PBE+D3(BJ) gives a free-standing 2D crystal of BiSbSeTe2 [R3m, no. 160] (3-layer stack) a computed lowest direct band-gap energy E_dir of 0.299 eV.

DFT-PBE gives Pb2SeTe [R-3m] a computed lowest direct band-gap energy E_dir of 0.624 eV. In the lab, PbSe0.5Te0.5 (alloy, Fm-3m) shows a band gap of 0.3 eV (300 K, optical gap).

DFT-PBE gives the (110) surface of AgPS3 [C2/m] (5.7 Å film) a computed lowest direct band-gap energy E_dir of 1.594 eV.

DFT (LDA) gives SrCaPBr (110) [P4/mmm, no. 123] (d_slab = 12.3 Å) a computed lowest direct band-gap energy E_dir of 0.382 eV.

DFT-HSE06 gives the (100) surface of InGa4As5 [I-4] (18.2 Å film) a computed lowest direct band-gap energy E_dir of 1.508 eV. As measured, Ga0.8In0.2As (alloy, F-43m) has a band gap of 1.13 eV (film, 300 K, direct; epitaxial single crystal on (100) GaAs, n = 1e17-1e18 cm-3, electroreflectance).

DFT-PBEsol gives BC8 carbon (001) (hydrogen-terminated film, 8.9 Å thick) a computed lowest direct band-gap energy E_dir of 2.474 eV. When bulk C (diamond) is measured, the smallest direct gap is 7.3 eV (E0' transition).

DFT-PBE predicts that ordered Ga0.8Al0.2As [I-4, no. 82] has a computed lowest direct band-gap energy E_dir of 0.680 eV. In experiments on Ga0.8Al0.2As (alloy, F-43m), the band gap is 1.76 eV (film, low temperature, -400 mV bias, photocurrent onset).

GLLB-SC gives lithium orthotellurate (Li6TeO6) [R-3, no. 148] a computed lowest direct band-gap energy E_dir of 5.128 eV.